Computed values

r²SCAN run on cesium nickel oxide (Cs2Ni2O3) (I4/mmm, #139) finished: E_f = -1.04 eV atom⁻¹
r²SCAN run on titanium vanadium palladium antimonide (TiVPdSb3) (R3c, #161) finished: largest atom-resolved magnetic moment = 2.15 Bohr magnetons, magnetic polarization J = 0.21 T, absolute value of the spin polarization at EF = 2 %, ferromagnetic stabilization energy relative to the lowest competing magnetic order = 10 meV per magnetic atom
r2SCAN+U run on CrSr2O4Cl (Pbcm, #57) (remark: the magnetic order is undecided) finished: largest atom-resolved magnetic moment = 0.77 Bohr magnetons, magnetic polarization J = 0.08 T, ferromagnetic stabilization energy relative to the lowest competing magnetic order = 0.0 meV per magnetic atom
r2SCAN+D4 run on WO3 (P212121) finished: mean atomic volume = 11.7 A^3/atom [measured: WO3 (P21/c): volume 13.24 Å³/atom (diffraction)]
r2SCAN+U run on Fe3Cr3O8 (P-42m) (remark: the magnetic order is undecided) finished: largest atom-resolved magnetic moment = 4.00 Bohr magnetons, magnetic polarization J = 0.47 T, ferromagnetic stabilization energy relative to the lowest competing magnetic order = -51 meV per magnetic atom
PBE+U run on α-sodium manganese(III) oxide (C2/m, #12) finished: mean atomic volume = 11.4 A^3/atom [measured: volume 10.70 Å³/atom (diffraction)]
r2SCANh run on LiBeB3N4 (Pm) finished: mean atomic volume = 9.8 A^3/atom
r²SCAN run on Ca-Mn-Ga-Sn compound CaMn6Ga4Sn2 (Amm2, #38) finished: mean atomic volume = 17.2 A^3/atom
r2SCAN+rVV10 run on CsCu2IBr2 (Cmcm) finished: net magnetic moment μ = 0.00 μB per atom
r²SCAN run on LuB2C2 (P4/mbm) finished: modulus of rigidity = 129 GPa, elastic modulus (E) = 316 GPa
r²SCAN run on strontium magnesium nitride (SrMg5N4) (P-3m1, #164) finished: E_f = -0.81 eV atom⁻¹
r2SCAN+U run on copper(II) hexafluorotitanate (P4/mmm, #123) finished: density ρ = 3.06 g/cm3, DOS at the Fermi level = 0.271 per eV per atom
PBE run on Pd-Al compound Pd7Al (Fm-3m, #225) finished: net magnetic moment μ = 0.00 μB per atom
r2SCAN+U run on iron vanadium oxide (FeV2O6) (C2/c, #15) finished: computed min. direct gap = 1.36 eV
PBE run on rubidium lanthanum iron telluride (RbLa2FeTe5) (I4/mcm, #140) finished: E_f = -1.03 eV atom⁻¹
r²SCAN run on NaMnV2Se4 (R-3m) finished: net magnetic moment μ = 0.00 μB per atom
a learned potential, harmonic, on a structure that the potential relaxed and DFT didn't run on thallium indium sulfide (I-4m2, #119) finished: minimum optical mode frequency at Γ from a machine-learning force field (MLFF, imaginary modes negative) = 36 cm⁻¹, highest Γ-point phonon frequency without LO-TO splitting (machine-learning potential) = 293 cm⁻¹, MLIP-predicted frequency of the softest cell-doubling mode (negative for an unstable mode) = 21 cm⁻¹, largest imaginary phonon frequency from a machine-learning potential (given as negative, 0 if none) = 0 cm⁻¹, maximum phonon frequency (machine-learning potential) = 349 cm⁻¹, MLIP-predicted mean phonon wavenumber = 153 cm⁻¹
r2SCANh run on Ag2WS4 (I-42m) finished: computed min. direct gap = 2.45 eV, density ρ = 4.87 g/cm3, decomposition energy (negative if stable) = 69 meV atom⁻¹
r2SCAN+U run on Cs4Cr3Br2Cl10 (Cm) finished: density ρ = 3.60 g/cm3, decomposition energy (negative if stable) = 32 meV atom⁻¹
r²SCAN run on beryllium aluminum boride (Be2AlB2) (R-3m, #166) finished: mean atomic volume = 9.0 A^3/atom
r2SCAN+rVV10 run on rubidium gold sulfide (RbAuS3) (C2/c, #15) finished: computed band gap = 0.65 eV
a test of r2SCAN+U's magnetic order (no splitting calculated) run on cobalt iron rhenium oxide (CoFeReO6) (P42nm, #102) finished: average altermagnetic spin splitting (HSE06) = 0.000 eV
r2SCAN+U run on potassium yttrium nickel oxide (KY2NiO5) (Immm, #71) finished: mean atomic volume = 13.1 A^3/atom
r2SCAN+U run on sodium cobalt oxide (Na4Co3O8) (P4132, #213) (remark: the magnetic order is undecided) finished: net magnetic moment μ = 0.00 μB per atom